Calculated properties

Sn$_{3}$(P$_{2}$O$_{7}$)$_{2}$ in P2$_{1}$/c, no. 14, absolute temperature 600 K / r2SCAN meta-GGA / lattice thermal conductivity (k$_{L}$) 0.94 W/mK / lattice thermal conductivity κ$_{pure}$ of isotopically pure material 0.94 W/mK / polycrystalline lattice thermal conductivity (100 nm grain size) 0.87 W/mK / lattice thermal diffusivity (D$_{lat}$) 0.38 mm²/s / constant-volume volumetric heat capacity ρc_v 2.47 MJ/(m³ K) / anharmonic phonon line width in % of frequency (heat-capacity-weighted average) 5.9
Bi$_{2}$TeO$_{6}$ in P2$_{1}$/c, no. 14, absolute temperature 300 K / r2SCAN meta-GGA / lattice thermal conductivity κ$_{L}$ in the a direction 4.9 W/mK / phonon thermal conductivity along b 1.7 W/mK / lattice part of the thermal conductivity along c 2.6 W/mK
Mg2CoF6 in R3, at 300 K / r²SCAN+U / lattice thermal conductivity (k$_{L}$) 6.1 W/mK / lattice thermal conductivity κ$_{pure}$ of isotopically pure material 6.1 W/mK / polycrystalline lattice thermal conductivity (100 nm grain size) 4.1 W/mK / lattice thermal diffusivity (D$_{lat}$) 2.1 mm²/s / constant-volume volumetric heat capacity ρc_v 2.85 MJ/(m³ K) / anharmonic phonon line width in % of frequency (heat-capacity-weighted average) 2.1
KTbS$_{2}$ in R$\bar{3}$m, no. 166, absolute temperature 300 K / r²SCAN+rVV10 / lattice thermal conductivity κ$_{L}$ in the a direction 6.2 W/mK / phonon thermal conductivity along b 6.2 W/mK / lattice part of the thermal conductivity along c 3.0 W/mK
NaFeF$_{3}$ in Cmcm, no. 63, absolute temperature 300 K / r²SCAN+U / lattice thermal conductivity (k$_{L}$) 2.4 W/mK / lattice thermal conductivity κ$_{pure}$ of isotopically pure material 2.4 W/mK / polycrystalline lattice thermal conductivity (100 nm grain size) 2.2 W/mK / lattice thermal diffusivity (D$_{lat}$) 0.78 mm²/s / constant-volume volumetric heat capacity ρc_v 3.13 MJ/(m³ K) / anharmonic phonon line width in % of frequency (heat-capacity-weighted average) 6.1
Ba2Zr3O8 in C2/m, at 300 K / r2SCAN meta-GGA / lattice thermal conductivity κ$_{L}$ in the a direction 3.8 W/mK / phonon thermal conductivity along b 4.5 W/mK / lattice part of the thermal conductivity along c 5.6 W/mK
Ca$_{2}$WO$_{5}$ in C2, no. 5, absolute temperature 600 K / r2SCAN meta-GGA / lattice thermal conductivity (k$_{L}$) 2.7 W/mK / lattice thermal conductivity κ$_{pure}$ of isotopically pure material 2.7 W/mK / polycrystalline lattice thermal conductivity (100 nm grain size) 2.2 W/mK / lattice thermal diffusivity (D$_{lat}$) 1.0 mm²/s / constant-volume volumetric heat capacity ρc_v 2.55 MJ/(m³ K) / anharmonic phonon line width in % of frequency (heat-capacity-weighted average) 5.1
Li3AlN2 in Ia-3, at 300 K / r2SCAN meta-GGA / lattice thermal conductivity (k$_{L}$) 12 W/mK / lattice thermal conductivity κ$_{pure}$ of isotopically pure material 13 W/mK / polycrystalline lattice thermal conductivity (100 nm grain size) 8.5 W/mK / lattice thermal diffusivity (D$_{lat}$) 3.9 mm²/s / constant-volume volumetric heat capacity ρc_v 3.12 MJ/(m³ K) / anharmonic phonon line width in % of frequency (heat-capacity-weighted average) 1.3
Y$_{4}$Zr$_{3}$O$_{12}$ in P$\bar{1}$, no. 2, absolute temperature 600 K / r2SCAN meta-GGA / lattice thermal conductivity (k$_{L}$) 3.4 W/mK / lattice thermal conductivity κ$_{pure}$ of isotopically pure material 3.4 W/mK / polycrystalline lattice thermal conductivity (100 nm grain size) 2.8 W/mK / lattice thermal diffusivity (D$_{lat}$) 1.2 mm²/s / constant-volume volumetric heat capacity ρc_v 2.92 MJ/(m³ K) / anharmonic phonon line width in % of frequency (heat-capacity-weighted average) 4.6
YAlIrO$_{6}$ in P$\bar{3}$1c, no. 163, absolute temperature 600 K / r2SCAN meta-GGA / lattice thermal conductivity (k$_{L}$) 4.2 W/mK / lattice thermal conductivity κ$_{pure}$ of isotopically pure material 4.2 W/mK / polycrystalline lattice thermal conductivity (100 nm grain size) 3.3 W/mK / lattice thermal diffusivity (D$_{lat}$) 1.3 mm²/s / constant-volume volumetric heat capacity ρc_v 3.22 MJ/(m³ K) / anharmonic phonon line width in % of frequency (heat-capacity-weighted average) 2.7
CdCl2-type NiO$_{2}$, absolute temperature 300 K / r²SCAN+U+rVV10 / lattice thermal conductivity κ$_{L}$ in the a direction 410 W/mK / phonon thermal conductivity along b 410 W/mK / lattice part of the thermal conductivity along c 5.7 W/mK
MnScO$_{3}$ in P2$_{1}$/c, no. 14, absolute temperature 300 K / r²SCAN+U / lattice thermal conductivity κ$_{L}$ in the a direction 3.0 W/mK / phonon thermal conductivity along b 3.0 W/mK / lattice part of the thermal conductivity along c 2.8 W/mK
orthorhombic SnSe in Pnma, no. 62, absolute temperature 300 K / r²SCAN+rVV10 / lattice thermal conductivity κ$_{L}$ in the a direction 0.96 W/mK / phonon thermal conductivity along b 3.0 W/mK / lattice part of the thermal conductivity along c 1.4 W/mK [measured: thermal conductivity 1 W/(m K) (polycrystal, 95% dense, 295 K, laser flash), thermal conductivity 1.9 W/(m K) (single crystal, along c, 300 K, total)]
GaSbO$_{4}$ in I4$_{1}$md, no. 109, absolute temperature 600 K / r2SCAN meta-GGA / lattice thermal conductivity κ$_{L}$ in the a direction 11 W/mK / phonon thermal conductivity along b 11 W/mK / lattice part of the thermal conductivity along c 13 W/mK
AuOF in R$\bar{3}$, no. 148, absolute temperature 300 K / r2SCAN meta-GGA / lattice thermal conductivity κ$_{L}$ in the a direction 3.1 W/mK / phonon thermal conductivity along b 3.1 W/mK / lattice part of the thermal conductivity along c 2.7 W/mK
MgIn$_{2}$P$_{2}$ in P6$_{3}$/mmc, no. 194, absolute temperature 300 K / r2SCAN meta-GGA (remark: metallic, and in good metals electrons carry most of the heat; the lattice part leaves out scattering by electrons, so may be too high) / lattice thermal conductivity κ$_{L}$ in the a direction 2.3 W/mK / phonon thermal conductivity along b 2.3 W/mK / lattice part of the thermal conductivity along c 3.0 W/mK